First-principles data

Q: What does r2SCAN+rVV10 give for chalcopyrite silver aluminum disulfide in I-42d?
A: The compression modulus is 73 GPa.

Task: estimate the r2SCAN result for Ta5Mo4Mn in C2/m.
Answer: G-modulus 93 GPa and Young's modulus 241 GPa

Q: What does r2SCAN+U give for the Al_i defect in distorted infinite-layer CaFeO2?
A: The ΔM_tot of the cell on adding one Al atom is 1 μ_B.

Q: What does r2SCAN give for Mg8In7RuF40 (3 1 -1) in C2 (remark: may be polar)?
A: The surface energy is 0.7 J/m^2.

Q: What does r2SCAN+rVV10 give for interstitial S in Cs2Sr3Cl8 in C2/m?
A: The ΔM_tot of the cell on adding one S atom is 0.00 μ_B.

Task: estimate the r2SCAN result for Ho5Rh2O12 in C2/m.
Answer: compression modulus 172 GPa

Q: What does r2SCAN give for Zr4Re2N (1 0 0) in Fd-3m?
A: The surface energy is 2.5 J/m^2.

Task: estimate the r2SCAN result for the (101) surface of KLi3SiO4 in I4/m (remark: may be polar).
Answer: surface energy 0.8 J/m^2

Q: What does optB86b-vdW give for K2Pt2Ge in P-3m1?
A: The formation energy from the elements is -0.3 eV per atom.

Q: What does a search for other structures (r2SCAN, from learned potentials' guesses) give for TaVC in P3m1?
A: The energy of the lowest competing structure found in a search relative to this crystal is -24 meV/atom.

Q: What does r2SCAN+rVV10 give for LiPrP in P4/nmm?
A: The formation energy from the elements is -1.2 eV per atom.

In the lab, La3Ga5SnO14 (P321) shows a volume of 13.19 Å³/atom (diffraction).
Task: estimate the r2SCAN+rVV10 result for langasite-type La3Ga5SnO14.
Answer: mean atomic volume 13 A^3/atom

Task: estimate the r2SCAN+rVV10 result for the (110) surface of zinc-blende GaBi in F-43m.
Answer: workfunction 4.2 eV

Q: What does r2SCAN give for La2Ir2Ga in C2/c?
A: The theoretical density is 10.95 g/cm³, the ΔE vs. competing phases is -21 meV/atom, the cohesion energy is 5.84 eV per atom and the total density of states (TDOS) at E_F is 0.44 per eV per atom.

Q: What does r2SCAN+rVV10 give for Na6MgTi3Si2O8(PO4)4 in P1?
A: The formation energy from the elements is -2.8 eV per atom.

Task: estimate the the study of a defect (r2SCAN, against HSE06's band edges) result for the Br_i defect in AgPS in Pnma.
Answer: formation energy of the defect with the Fermi level at mid-gap, under growth conditions that favour it 2.16 eV and energy to form the interstitial from its elemental reservoir at a mid-gap Fermi level 1.08 eV